Calculated properties

Within PET-OMat-S+D3(BJ) (machine-learned potential), InGaSe3 (R3m) (remark: without LO-TO splitting) is found to have an ω_max(Γ) of 281 1/cm.
Within DFT-PBEsol, neutral interstitial Al in indium gallium aluminum nitride (InGa2Al3N6) (P3m1) (48-atom cell, chemical potentials of the pure elements) (remark: doubtful: it includes the strain energy of another functional's geometry) is found to have an E_f of 5.4 eV.
The (100) facet of titanium chromium oxide (TiCrO4) (Pmn21) (5.8 Å slab) was studied in DFT-r2SCAN, where its magnetic moment equals 0.3 μB per atom.
Within PET-OMat-S (machine-learned potential), Ta3CN2 (010) (Amm2) (13.7 Å slab) is found to have a surface energy σ of 2.7 J/m^2.
A two-dimensional (2D) nanosheet of Hf4Se3STe4 was studied in PET-OMAD-S (machine-learned potential), where its ΔHf equals -1.1 eV per atom.
The (001) facet of palladium silicide (PdSi) (P213) (9.8 Å slab) was studied in DFT-PBE, where its surface energy σ equals 0.6 J/m^2.
cobalt boride (CoB) (Pnma) was studied in DFT-PBEsol, where its cell parameter a equals 5.078 angstrom, its length of lattice vector b equals 3.050 angstrom and its unit cell dimension c equals 3.884 angstrom. Experimentally, CoB (Pnma) has a = 5.243, b = 3.037, c = 3.948 Å (diffraction, on the paper's own axes).
Within DFT (LDA), the (10-10) surface of ZrS (P63/mmc) (11.6 Å film) is found to have a workfunction of 4.1 eV.
Within DFT-PBE, Al replacing Ni (site 2 of 3) in vanadium cobalt nickel silicide (VCo4Ni3Si4) (Pm) (1 in every 6 substituted) is found to have an electronic DOS in a window of about ±0.4 eV centered on the Fermi energy of 0.752 states/eV per atom.
Within DFT-PBEsol, the neutral Ti vacancy in hafnium zirconium titanium nitride (Hf2ZrTiN4) (P2/m) (32 atoms per supercell) is found to have an electronic DOS in a window of about ±0.4 eV centered on the Fermi energy of 0.297 states/eV per atom.
Within DFT-PBE, a neutral Ge-on-Zr antisite (site 1 of 2) in Zr2GeSiO8 (I-4) (24 atoms per supercell) is found to have a mean radial displacement of the defect's first coordination shell (positive outward) of -0.036 angstrom and a largest displacement magnitude among host-lattice atoms of 0.230 angstrom.
Within DFT-PBEsol, the (10-10) facet of scandium silver germanide (ScAgGe) (P-62m) (3.9 Å slab) is found to have an electronic DOS in a window of about ±0.2 eV centered on the Fermi energy of 1.076 states/eV per atom.
Within PET-OMat-S (machine-learned potential), W3Au5 (Im-3m) is found to have an ω_max(Γ) of the simulation cell of 153.7 1/cm.
zinc-blende SiGe (110) (slab thickness 11.7 Å, H-passivated) was studied in PBE0@PBE, where its ionization potential (IP) equals 5.1 eV.
Within PBE0@PBE, α-cristobalite-like CO2 (100) (9.9 Å slab) is found to have a calculated electronic band gap of 7.3 eV.
The (10-10) surface of LiAuSn2 (P-3m1) (15.0 Å film) was studied in DFT (LDA), where its electronic DOS in a window of about ±0.2 eV centered on the Fermi energy equals 0.444 states/eV per atom.
Within rev-vdW-DF2, Sb replacing Pb (next to 2 S and 4 Se) in Pb2SSe (P4mm) (1 in every 16 substituted) is found to have a cell parameter a of 4.284 angstrom, a unit cell dimension c of 6.079 angstrom, a mean dopant-site bond length (CN = 6) of 2.942 angstrom and a relative change in mean atomic volume of -0.328 %.
Within DFT-PBEsol, neutral interstitial I in rock-salt NaI (32 atoms per supercell) is found to have a total magnetization of the cell of 1 μ_B and a largest local magnetic moment (spin contribution) of 0.219 μ_B.
Within PET-MAD-S 1.6+D3(BJ) (machine-learned potential), Na6SbBi (P-6m2) is found to have a ΔHf of -0.6 eV per atom.
Within DFT-r2SCAN, neutral interstitial Hf in rock-salt HfC (Fm-3m) (32-atom supercell, Hf-rich conditions) is found to have an E_f of 10.5 eV.
rutile-type SiO2 (001) (9.4 Å slab) was studied in r2SCAN+rVV10, where its calculated electronic band gap equals 3.3 eV. Experimentally, bulk SiO2 (P42/mnm) has an optical gap of 8.75 eV (single crystal, 290 K, optical absorption threshold).
Al4PSb2As (Pmm2) was studied in DFT-r2SCAN, where its volume equals 25 Å³/atom.
Within PW91, the neutral Mg vacancy in beta-Mg2P2O7 (33 atoms per supercell) is found to have a total magnetization of the cell of 2 μ_B and a largest local magnetic moment (spin contribution) of 0.199 μ_B.
A sheet of InGaSeS was studied in DFT-PBEsol, where its ΔHf equals -0.5 eV per atom.
A neutral B interstitial in Ta4Co2N (Fd-3m) (28-atom cell, from the pure elements) was studied in vdW-DF-cx (remark: doubtful: it includes the strain energy of another functional's geometry), where its E_f equals 0.1 eV.
Within DFT-PBEsol, wurtzite InAs (11-20) (P63mc) (4.3 Å slab) is found to have a surface energy σ of 0.4 J/m^2. In experiments on InAs (F-43m), the surface energy is 0.43 J/m² (single crystal, (110) face, indentation).
Within PET-MAD-S 1.6 (machine-learned potential), SnSiO4 (100) (Pmn21) (4.4 Å slab) is found to have a surface energy σ of 1.8 J/m^2.
Within HSE06@PBE, a two-dimensional (2D) nanosheet of lead selenide (PbSe) (Cmcm) (2-layer-thick film) is found to have a conduction band minimum below the vacuum level of 3.2 eV. Measurements on PbSe (Fm-3m) find an electron affinity of 4.2 eV.
Within DFT-PBEsol, the (11-20) surface of rhombohedral Bi (R-3m) (6.8 Å film) is found to have a conduction band minimum below the vacuum level of 4.3 eV.
B replacing C (next to 4 Mo and 2 W) in tungsten molybdenum carbide (WMoC2) (Pmm2) (dopant: B, 6.25%) was studied in DFT-PBE, where its electronic DOS in a window of about ±0.4 eV centered on the Fermi energy equals 0.236 states/eV per atom.
Within DFT-PBE, a (100) thin film of zirconium oxide (ZrO2) (approx. thickness 8 Å, Se instead of the outermost O) is found to have an ionization potential (IP) of 6.5 eV.
Ti2Cl3I2Br (Pm) was studied in optB88-vdW, where its volume equals 29 Å³/atom.